crystal; space group; theory; remark; result; experimental value
ErLiTe2; I4_1/amd; r²SCAN+rVV10; -; volume 28.1 Å³/atom; -
VF3 (vanadium(III) fluoride); Imma; r²SCAN+U+rVV10 fit to orders, mean field; -; mean-field Néel temperature by the fit to orders 123 K; -
RbLiF2; C2/c; r²SCAN0; -; "calculated least direct gap 9.92 eV; density 3.54 g/cm³; energy above competing phases 3 meV/atom"; -
BeNbGe; Pnma; r²SCAN; -; "shear modulus 92 GPa; Young's modulus 233 GPa"; -
U2O2Cl5; Cmcm; r²SCAN; -; volume 27.2 Å³/atom; -
Lu4B2O9; P21/c; PBE0; -; volume 11.4 Å³/atom; -
Ca3SnN; Pm-3m; PBE; -; "density 3.56 g/cm³; energy above competing phases -89 meV/atom; cohesive energy 3.64 eV/atom; states at Fermi level 0.86 per eV per atom"; -
HgCs2Se2; Pbam; r²SCAN+rVV10; -; volume 40.0 Å³/atom; volume = 39.83 Å³/atom (100 K, diffraction)
zinc-blende ZnS; F-43m; G0W0@r²SCAN, before the exciton; -; calculated band gap by G0W0, before the exciton 3.74 eV; -
Ti3Co20B6; Fm-3m; r²SCAN; the magnetic order is undecided; "largest atomic moment 1.52 μB; magnetisation 0.96 T; size of the spin polarisation at Fermi level 24 %"; Ti3Co20B6 (phase not stated): saturation moment per atom = 0.469 μB (4.2 K, at 1.8 T)
IrCaO4; P2/c; r²SCAN; -; "density 6.41 g/cm³; cohesive energy 5.06 eV/atom"; -
CrSbO3; Pnma; r²SCAN; -; volume 11.3 Å³/atom; -